Calculated properties

PBE gives Hf2Ge (I4/mcm, #140) (+1% biaxial strain in the (001) plane) a unit cell dimension a of 6.698 angstrom, a lattice constant c of 5.293 angstrom, a ρ_calc of 12.02 g/cm3, a mean nearest-neighbor separation of 2.787 angstrom, a shortest bond length from Hf to its first coordination sphere of 2.858 angstrom and a d_max from Hf to its first coordination shell of 3.582 angstrom. When unstrained Hf2Ge (I4/mcm) is measured, a = 6.595 Å (polycrystal, powder X-ray diffraction).

PBE gives a two-dimensional (2D) nanosheet of WMoSe3Te a unit cell dimension a of 3.373 angstrom, a length of lattice vector b of 5.838 angstrom, a mean nearest-neighbor separation of 2.574 angstrom, a thickness d from the bottommost to the topmost atom of 3.557 angstrom, a shortest bond length from Te to its first coordination sphere of 2.716 angstrom and a d_max from Te to its first coordination shell of 2.727 angstrom.